Simulation summary

Within DFT-r2SCAN, Y<sub>3</sub>LuS<sub>3</sub>O<sub>4</sub> (Amm2) is found to have a Lu–neighbour distance averaged over the 4 closest atoms of 2.190 Å.

Within DFT-HSE06, KIn<sub>2</sub>F<sub>7</sub> (Cmmm) is found to have a calculated E<sub>gap</sub> of 6.10 eV.

Within rev-vdW-DF2, a freestanding sheet of InAlS<sub>2</sub>Se (Cmc2<sub>1</sub>) (2-layer stack) is found to have a VBM depth below vacuum of 6.66 eV.

Within DFT-HSE06, ordered Cu<sub>2</sub>ZnSn<sub>0.5</sub>Ge<sub>0.5</sub>Se<sub>4</sub> (Amm2) (remark: doubtful: it includes the strain energy of another functional's geometry) is found to have an alloy formation enthalpy from the I-42m parent compounds Cu<sub>2</sub>ZnSnSe<sub>4</sub> and Cu<sub>2</sub>ZnGeSe<sub>4</sub> of 3.885 meV atom⁻¹.

Within DFT-HSE06, a neutral Cu antisite on the Ni site (Cu<sub>Ni</sub>) in V<sub>2</sub>NiCu (P4/mmm) (supercell size: 36 atoms) is found to have a D(E) averaged from about 0.4 eV below to about 0.4 eV above E<sub>F</sub> of 0.643 states/eV per atom.

Within DFT-r2SCAN, Rb<sub>2</sub>CdSbH (P2<sub>1</sub>/m) is found to have a min. internuclear distance of 1.865 Å.

CoPd<sub>2</sub> (Immm) was studied in BEEF-vdW, where its magnetic moment equals 0.88 Bohr magnetons per atom.

Within DFT-r2SCAN, Bi<sub>3</sub>SbAsSe<sub>2</sub> (P-1) is found to have a D(E) averaged from about 0.4 eV below to about 0.4 eV above E<sub>F</sub> of 0.302 states/eV per atom and an alloy formation enthalpy from the C2/m parent compounds Bi<sub>3</sub>Sb<sub>2</sub>Se<sub>2</sub> and Bi<sub>3</sub>As<sub>2</sub>Se<sub>2</sub> of 7.474 meV atom⁻¹.

A neutral Ti vacancy (V<sub>Ti</sub>) (site 1 of 2) in ordered Hf<sub>0.5</sub>Ti<sub>1.5</sub>NbC<sub>3</sub> (C2/m) (36-atom supercell, elemental reference states) was studied in PET-OMat-S (machine-learned potential), where its defect formation energy equals 6.88 eV.

A W atom occupying a Mo lattice site (W<sub>Mo</sub>) in MoInF<sub>6</sub> (R-3) (1 out of 4) was studied in DFT-PBEsol, where its energy of substitution equals 1.31 eV.

Within optB88-vdW, ordered Hf<sub>0.2</sub>Zr<sub>0.8</sub>Zn(110) (P4/mmm) (film thickness 7.0 Å) is found to have a vacuum work function of 4.34 eV.

NaCd<sub>2</sub>InS<sub>4</sub>(100) (I-42m) (film thickness 9.0 Å) was studied in DFT-r2SCAN, where its CBM depth below vacuum equals 4.17 eV.

A N atom occupying a Te lattice site (N<sub>Te</sub>) in Nb<sub>5</sub>Te<sub>4</sub> (I4/m) (1 out of 12) was studied in DFT-HSE06, where its D(E) averaged from about 0.4 eV below to about 0.4 eV above E<sub>F</sub> equals 0.428 states/eV per atom.

In the lab, undoped MgMoO4 (C2/m) shows a band gap of 4.97 eV (single crystal, optical absorption edge). A P atom occupying a Mg lattice site (P<sub>Mg</sub>) (site 2 of 2) in β-MgMoO<sub>4</sub> (1 out of 4) was studied in DFT-HSE06, where its calculated largest energy gap near the Fermi level equals 2.171 eV, its calculated occupied-unoccupied gap equals 0.429 eV, its total spin moment m<sub>s</sub> of the cell equals 1 Bohr magnetons and its highest spin moment of any atom equals 0.230 Bohr magnetons.

The (11-20) surface of MgCd2HgTe4 (R3m) (4.6 Å film) was studied in DFT-PBEsol, where its E<sub>surf</sub> equals 0.23 J/m2.

A freestanding sheet of InGe<sub>6</sub>Te<sub>8</sub> (R-3) (2-layer stack) was studied in DFT (LDA) (remark: doubtful), where its vacuum work function equals 5.19 eV.

The (001) surface of Ti2W2C3 (C2/m) (15.4 Å film) was studied in HISS (remark: doubtful: it includes the strain energy of another functional's geometry), where its E<sub>surf</sub> equals 2.98 J/m2.

Within DFT-HSE06, Ti<sub>2</sub>PtNi<sub>2</sub>(100) (P4/mbm) (film thickness 6.7 Å) (remark: doubtful: it includes the strain energy of another functional's geometry) is found to have an E<sub>surf</sub> of 2.43 J/m2.

Within HISS, CaZrIr<sub>2</sub> (P4/mmm) is found to have a D(E) averaged from about 0.4 eV below to about 0.4 eV above E<sub>F</sub> of 0.269 states/eV per atom.

Within DFT-HSE06, Na<sub>3</sub>NbSe<sub>4</sub>(001) (I-43m) (film thickness 18.4 Å) is found to have a CBM depth below vacuum of 4.11 eV.

The (001) surface of MgB4 (Pnma) (11.1 Å film) was studied in TPSS (remark: doubtful), where its vacuum work function equals 3.61 eV.

In experiments on BaPdCl4 (Pbcn), the volume is 27.02 Å³/atom (diffraction). Within DFT-r2SCAN, BaPdCl<sub>4</sub> (Pbcn) is found to have a volume per atom of 27.4 Å^3/atom.

Within PBEsol+DMFT, V<sub>2</sub>Ti<sub>2</sub>O<sub>7</sub> (P-1) is found to have a calculated E<sub>gap</sub> of 0.00 eV.

Within AM05, ordered In<sub>0.8</sub>Ga<sub>0.2</sub>P<sub>0.8</sub>As<sub>0.2</sub>(010) (Imm2) (film thickness 4.1 Å) is found to have a VBM depth below vacuum of 5.11 eV.